Crystal	Symmetry	System	Method	Remark	ΔH_f [eV per atom]	lab value
OsSbTi	#157	-	PBEsol	-	-0.2	-
BaNbO6PbZr	#216	-	AM05	doubtful: it includes the strain energy of another functional's geometry	-2.6	-
O6ReV2	#136	-	PBE+U	-	-2.3	-
ordered Si1.5Ge0.5C	#119	-	PET-OMAD-S (machine-learned potential)	-	0.1	-
ordered ZnS0.2Se0.8	#119	-	PBEsol	-	-0.7	-
CdO3Sn	#155	-	PBE	-	-1.4	-
S3SnZn	#156	input structure in space group P3m1	PET-OMat-S+D3(BJ) (machine-learned potential)	-	-0.5	-
TaTi3Si8	Pmm2	-	PET-OMAD-S (machine-learned potential)	-	-0.6	-
Hf3AlC2 MAX phase	P63/mmc	-	optB88-vdW	doubtful: it includes the strain energy of another functional's geometry	-0.9	-
PtSi	#221	-	PBE	doubtful: it includes the strain energy of another functional's geometry	-0.2	PtSi (Pnma): formation enthalpy = -120 kJ/mol (298.15 K)
ordered GaP0.2As0.4Sb0.4	#160	-	PBEsol	doubtful: it includes the strain energy of another functional's geometry	-0.2	-
Au8SSe6W	#156	-	r²SCAN	doubtful: it includes the strain energy of another functional's geometry	0.3	-
cubic perovskite O3PbZr	-	initial space group: Pm-3m	PBE	-	-2.4	-
trechmannite (AgAsS2)	-	-	PET-MAD-S 1.6 (machine-learned potential)	-	-0.2	-
CoCu	#187	-	PBE	-	0.1	-
Al2IrMnPt4	#166	-	r²SCAN	doubtful: it includes the strain energy of another functional's geometry	-0.6	-